Compound	Symmetry	System	experiment	Method	Result
Pd3Li	Pm-3m	(111) surface, 4.5 Å film	-	r²SCAN	N(E) within ~0.2 eV of EF 1.019 states/eV per atom
In3Al3N4As2	P3m1	neutral N vacancy (site 3 of 4), 36-atom cell	-	r²SCAN	N(E) within ~0.4 eV of EF 0.117 states/eV per atom
cubic Laves phase TiCo2	-	neutral antisite Ti on the Co sublattice, 24-atom cell, Co-rich	-	PBEsol	formation enthalpy 1.31 eV
cubic Ga4Sb3As	#215	-	-	PET-OMAD-S (machine-learned potential)	K0 52 GPa
tetragonal In	#139	(001) slab, 9.0 Å film	In (I4/mmm): mean surface energy = 0.63 J/m² (generally measured just below the melting point)	PBEsol	surface energy γ 0.49 J m⁻²
rhombohedral AgBiPCl	#160	2D slab, 3 layers	-	PBEsol+D3	cleavage energy 1.44 J m⁻²
Si2GeO6	C2	B substituting for Si, 1 in 8	-	vdW-DF-C09	cell spin magnetic moment 1 μB; largest atomic spin magnetic moment 0.240 μB
monoclinic Zn3CdS2SeTe	#8	-	-	PBEsol	CBM effective mass 0.11 m_e
hexagonal NiFe	#187	(11-20) slab, 7.4 Å film	-	PBEsol	total magnetic moment per atom 1.66 Bohr magnetons per atom
Ga3As2Sb	Cc	(010) surface, 7.1 Å film	-	PBEsol	ionisation energy 4.82 eV
PtCoO2 delafossite	-	(11-20) slab, 8.4 Å film	-	LDA	work function 4.73 eV
triclinic NaLi3InVO6	#1	-	-	PET-OMAD-S+D3(BJ) (machine-learned potential)	Hill-averaged shear modulus GH 26.22 GPa; Hill-averaged Young's modulus 68.99 GPa; largest normal-mode wavenumber at the simulation cell's Brillouin-zone center 873.9 cm-1; formation energy referenced to the Cm phases of Li4InVO6 and Na4InVO6 -14.23 meV atom⁻¹; Poisson's ratio (Voigt–Reuss–Hill average) 0.316; polycrystalline longitudinal sound velocity 5.189 km s⁻¹
monoclinic HfZr2TiSi4	#6	neutral Si-site vacancy (site 1 of 4), 32-atom cell	-	r2SCAN+D3(BJ)-ATM	N(E) within ~0.4 eV of EF 0.437 states/eV per atom
IrO2	P42/mnm	-	volume = 10.68 Å³/atom (diffraction)	BLYP	V/N 11.3 A^3/atom
L12 MnNi3	-	(111) slab, 8.1 Å film	-	PBEsol	surface energy γ 2.39 J m⁻²
AlN	-	film, in (110) orientation,, about 11 Å thick, with Ga for the outermost Al	-	PBEsol	avg. NN distance rNN 1.871 Å; out-of-plane distance between the outermost atoms 9.375 Å; nearest-neighbour separation between a substitutional atom and the host film 1.830 Å